{"formula": "ordered RbZnP0.5As0.5", "sg": "P-6m2, No. 187", "xc": "r²SCAN", "remark": "doubtful: two programs disagree under PBEsol", "mean lattice thermal conductivity at 300 K [W/(m K)]": 3.483, "lattice thermal conductivity across the c axis at 300 K [W/(m K)]": 4.585, "lattice thermal conductivity along the c axis at 300 K [W/(m K)]": 1.279, "mean lattice thermal conductivity at 300 K with a single isotope of each element [W/(m K)]": 3.559}
{"formula": "ordered Hf0.5Ti0.5GeO4", "sg": "Cmmm, No. 65", "xc": "r²SCAN", "remark": "doubtful: two programs disagree under PBEsol", "mean lattice thermal conductivity at 300 K [W/(m K)]": 13.33, "mean lattice thermal conductivity at 300 K with a single isotope of each element [W/(m K)]": 13.47}
{"formula": "ordered LiMg0.25Zn0.75As", "sg": "P-43m, No. 215", "xc": "r²SCAN", "mean lattice thermal conductivity at 300 K [W/(m K)]": 5.248, "mean lattice thermal conductivity at 300 K with a single isotope of each element [W/(m K)]": 5.404}
{"formula": "Ga3P2As", "sg": "Pmn2_1, No. 31", "xc": "PET-OMAD-S (machine-learned potential)", "mean lattice thermal conductivity at 300 K [W/(m K)]": 26.63, "mean lattice thermal conductivity at 300 K with a single isotope of each element [W/(m K)]": 27.30}
{"formula": "GaAl2As3", "sg": "I-4m2", "case": "at 1 GPa", "xc": "PET-MAD-S 1.6+D3(BJ) (machine-learned potential)", "mean lattice thermal conductivity at 300 K [W/(m K)]": 44.16, "lattice thermal conductivity across the c axis at 300 K [W/(m K)]": 47.62, "mean lattice thermal conductivity at 300 K with a single isotope of each element [W/(m K)]": 44.65}
{"formula": "rutile HfO2", "xc": "PET-OMat-S (machine-learned potential)", "mean lattice thermal conductivity at 300 K [W/(m K)]": 20.95, "lattice thermal conductivity across the c axis at 300 K [W/(m K)]": 17.91, "lattice thermal conductivity along the c axis at 300 K [W/(m K)]": 27.02, "mean lattice thermal conductivity at 300 K with a single isotope of each element [W/(m K)]": 21.06, "experiment": "HfO2 (monoclinic, P21/c): thermal conductivity = 1.14 W/(m K); HfO2 (phase not stated): thermal conductivity = 1.7 W/(m K), thermal conductivity = 1.14 W/(m K) (298 to 698 K)"}
{"formula": "ordered Mg0.5Zn0.5O", "sg": "I4_1/amd, No. 141", "case": "at a pressure of 7.5 GPa", "xc": "r²SCAN", "mean lattice thermal conductivity at 300 K [W/(m K)]": 23.69, "lattice thermal conductivity across the c axis at 300 K [W/(m K)]": 24.54, "lattice thermal conductivity along the c axis at 300 K [W/(m K)]": 21.98, "mean lattice thermal conductivity at 300 K with a single isotope of each element [W/(m K)]": 24.15}
{"formula": "ordered Sr0.5Ca0.5O", "sg": "R-3m, No. 166", "case": "-3% (11-20) biaxial strain", "xc": "PET-OMat-S (machine-learned potential)", "mean lattice thermal conductivity at 300 K [W/(m K)]": 8.402, "lattice thermal conductivity across the c axis at 300 K [W/(m K)]": 8.528, "lattice thermal conductivity along the c axis at 300 K [W/(m K)]": 8.149, "mean lattice thermal conductivity at 300 K with a single isotope of each element [W/(m K)]": 8.459}
{"formula": "cubic BN", "case": "-2.4% [001] uniaxial strain", "xc": "PET-MAD-S 1.6 (machine-learned potential)", "mean lattice thermal conductivity at 300 K [W/(m K)]": 917.8, "lattice thermal conductivity across the c axis at 300 K [W/(m K)]": 917.4, "lattice thermal conductivity along the c axis at 300 K [W/(m K)]": 918.4, "mean lattice thermal conductivity at 300 K with a single isotope of each element [W/(m K)]": 1842, "experiment": "unstrained BN (cubic, F-43m): thermal conductivity = 740 W/(m K) (296 K); unstrained BN (zincblende, F-43m): thermal conductivity = 7.6 W/(cm K) (298 K), thermal conductivity = 7.4 W/(cm K)"}
{"formula": "Al6N5P", "sg": "P31m, No. 157", "case": "+2.4% (0001) biaxial strain", "xc": "PET-OMAD-S (machine-learned potential)", "mean lattice thermal conductivity at 300 K [W/(m K)]": 47.73, "lattice thermal conductivity across the c axis at 300 K [W/(m K)]": 44.47, "lattice thermal conductivity along the c axis at 300 K [W/(m K)]": 54.24, "mean lattice thermal conductivity at 300 K with a single isotope of each element [W/(m K)]": 47.75}
{"formula": "Ga2SbBi", "sg": "I-42d, No. 122", "xc": "GGA-PBEsol", "remark": "doubtful", "mean lattice thermal conductivity at 300 K [W/(m K)]": 9.989, "lattice thermal conductivity across the c axis at 300 K [W/(m K)]": 10.25, "lattice thermal conductivity along the c axis at 300 K [W/(m K)]": 9.463, "mean lattice thermal conductivity at 300 K with a single isotope of each element [W/(m K)]": 10.09}
{"formula": "GeO2", "sg": "C2/m, No. 12", "xc": "PET-MAD-S 1.6 (machine-learned potential)", "mean lattice thermal conductivity at 300 K [W/(m K)]": 31.46, "mean lattice thermal conductivity at 300 K with a single isotope of each element [W/(m K)]": 32.74, "experiment": "GeO2 (P42/mnm): thermal conductivity = 52.9 W/(m K) (film, 1100 nm, along c, 300 K, time-domain thermoreflectance)"}
{"formula": "chalcopyrite-type ZnSnP2", "case": "+2% (001) biaxial strain", "xc": "PET-OMat-S+D3(BJ) (machine-learned potential)", "mean lattice thermal conductivity at 300 K [W/(m K)]": 34.81, "lattice thermal conductivity across the c axis at 300 K [W/(m K)]": 34.83, "lattice thermal conductivity along the c axis at 300 K [W/(m K)]": 34.76, "mean lattice thermal conductivity at 300 K with a single isotope of each element [W/(m K)]": 39.59, "experiment": "unstrained ZnSnP2 (I-42d): thermal conductivity = 4.2 W/(m K) (polycrystal, 300 K, flash thermal diffusivity)"}
{"formula": "NaBaBi", "sg": "F-43m, No. 216", "xc": "r²SCAN", "mean lattice thermal conductivity at 300 K [W/(m K)]": 1.400, "mean lattice thermal conductivity at 300 K with a single isotope of each element [W/(m K)]": 1.401}
{"formula": "FeSeS", "sg": "Pmn2_1, No. 31", "case": "sheared by +0.75% between the [010] and [001] axes", "xc": "PET-OMat-S (machine-learned potential)", "mean lattice thermal conductivity at 300 K [W/(m K)]": 24.06, "mean lattice thermal conductivity at 300 K with a single isotope of each element [W/(m K)]": 26.69}
{"formula": "greenockite (CdS)", "xc": "r²SCAN", "mean lattice thermal conductivity at 300 K [W/(m K)]": 15.01, "lattice thermal conductivity across the c axis at 300 K [W/(m K)]": 14.95, "lattice thermal conductivity along the c axis at 300 K [W/(m K)]": 15.13, "mean lattice thermal conductivity at 300 K with a single isotope of each element [W/(m K)]": 15.80, "experiment": "thermal conductivity = 20 W/(m K) (283 K, handbook value), thermal conductivity = 14 W/(m K) (greenockite, in the basal plane), thermal conductivity = 20 W/(m K) (along c, 300 K)"}
{"formula": "LiNbRhIn", "sg": "F-43m, No. 216", "xc": "r²SCAN", "mean lattice thermal conductivity at 300 K [W/(m K)]": 12.34, "mean lattice thermal conductivity at 300 K with a single isotope of each element [W/(m K)]": 12.41}
{"formula": "BeZn2Te3", "sg": "Cmc2_1, No. 36", "xc": "r²SCAN", "remark": "doubtful", "mean lattice thermal conductivity at 300 K [W/(m K)]": 13.74, "mean lattice thermal conductivity at 300 K with a single isotope of each element [W/(m K)]": 14.32}
{"formula": "ScGaAlN3", "sg": "P3m1", "case": "+1% uniaxial strain along [1-100]", "xc": "PET-OMat-S (machine-learned potential)", "mean lattice thermal conductivity at 300 K [W/(m K)]": 5.908, "lattice thermal conductivity across the c axis at 300 K [W/(m K)]": 6.446, "lattice thermal conductivity along the c axis at 300 K [W/(m K)]": 4.832, "mean lattice thermal conductivity at 300 K with a single isotope of each element [W/(m K)]": 5.919}
{"formula": "Cd6TeSe5", "sg": "P31m, No. 157", "xc": "PET-MAD-S 1.6 (machine-learned potential)", "mean lattice thermal conductivity at 300 K [W/(m K)]": 4.120, "lattice thermal conductivity across the c axis at 300 K [W/(m K)]": 3.929, "lattice thermal conductivity along the c axis at 300 K [W/(m K)]": 4.502, "mean lattice thermal conductivity at 300 K with a single isotope of each element [W/(m K)]": 4.164}
{"formula": "ordered Mg0.6Zn0.4O", "sg": "Immm, No. 71", "xc": "r²SCAN", "mean lattice thermal conductivity at 300 K [W/(m K)]": 13.62, "mean lattice thermal conductivity at 300 K with a single isotope of each element [W/(m K)]": 13.89}
{"formula": "SrMg2P2", "sg": "P-3m1, No. 164", "case": "+1.6% [0001] uniaxial strain", "xc": "PET-MAD-S 1.6+D3(BJ) (machine-learned potential)", "mean lattice thermal conductivity at 300 K [W/(m K)]": 7.119, "lattice thermal conductivity across the c axis at 300 K [W/(m K)]": 7.651, "lattice thermal conductivity along the c axis at 300 K [W/(m K)]": 6.056, "mean lattice thermal conductivity at 300 K with a single isotope of each element [W/(m K)]": 7.224}
{"formula": "ordered Sn0.75Ge0.25O2", "sg": "R-3, No. 148", "xc": "PET-OMat-S (machine-learned potential)", "mean lattice thermal conductivity at 300 K [W/(m K)]": 8.449, "lattice thermal conductivity across the c axis at 300 K [W/(m K)]": 8.454, "lattice thermal conductivity along the c axis at 300 K [W/(m K)]": 8.441, "mean lattice thermal conductivity at 300 K with a single isotope of each element [W/(m K)]": 8.649}
{"formula": "ZnCdTe2", "sg": "Pmc21", "xc": "PET-OMat-S (machine-learned potential)", "mean lattice thermal conductivity at 300 K [W/(m K)]": 4.845, "mean lattice thermal conductivity at 300 K with a single isotope of each element [W/(m K)]": 4.929, "experiment": "Cd0.5Zn0.5Te (alloy, F-43m): thermal conductivity = 2.473 W/(m K) (295 K, photopyroelectric diffusivity and effusivity)"}